With r²SCAN+rVV10, we obtain for Tl2PtI6 [No. 14] a volume of 36 Å³ per atom.
With HSE06, we obtain for Bi2WO6 [Aea2] a volume of 14 Å³ per atom. In the lab, Bi2WO6 (Pca21) shows a volume of 13.53 Å³/atom (296 K, diffraction).
With r²SCAN+rVV10, we obtain for Li3MgV4Co5Ge5 [No. 44] a volume of 12 Å³ per atom.
Calculations on Sr3SiO5 [No. 130] with r2SCAN yield a volume of 14 Å³ per atom. Experimentally, it has a volume of 14.45 Å³/atom (diffraction).
Calculations on TlCr3V2S8 [No. 8] with r2SCAN yield a volume of 19 Å³ per atom.
Calculations on CoBeB [No. 189] with r2SCAN yield a volume of 8 Å³ per atom.
With r²SCAN+rVV10, we obtain for ordered Mg0.5Hg0.5Sb2 [No. 22] a volume of 31 Å³ per atom.
Calculations on LaSn3As4 [R-3m] with r2SCAN yield a volume of 25 Å³ per atom.
With r2SCAN, we obtain for CuVF5 [No. 15] a volume of 12 Å³ per atom.
With r²SCAN+rVV10, we obtain for CaO2 [No. 139] a volume of 12 Å³ per atom.
With r2SCAN, we obtain for SrCu2As2 [No. 139] a volume of 19 Å³ per atom.
With r2SCAN, we obtain for Ta2O3F3 [No. 199] a volume of 16 Å³ per atom.
With r²SCAN+rVV10, we obtain for Ga2SnTe4 [No. 85] a volume of 31 Å³ per atom.
Calculations on HfNb4O8 [No. 64] with r²SCANh yield a volume of 12 Å³ per atom.
With r2SCAN, we obtain for MgZnMnTi3O8 [No. 160] a volume of 11 Å³ per atom.
Calculations on Sn3Si2O(PO4)6 [No. 148] with r2SCAN yield a volume of 14 Å³ per atom.
Calculations on Co5Be3GeSi [No. 160] with r2SCAN yield a volume of 9 Å³ per atom.
Calculations on V2MnFe6Al3 [No. 71] with r2SCAN yield a volume of 11 Å³ per atom.
Calculations on ZnGa3As4 [I-42m] with r2SCAN yield a volume of 23 Å³ per atom.
With r2SCAN, we obtain for Ac2CTe [No. 166] a volume of 31 Å³ per atom.
Calculations on LaO(O2) [No. 63] with r2SCAN yield a volume of 13 Å³ per atom.
Calculations on TiSnO4 [No. 51] with r²SCAN+U yield a volume of 13 Å³ per atom.
With r²SCAN+rVV10, we obtain for ordered Mg0.375Cd0.625Se2 [No. 1] a volume of 24 Å³ per atom.
With HSE06, we obtain for TiGeO4 [Cmmm] a volume of 10 Å³ per atom.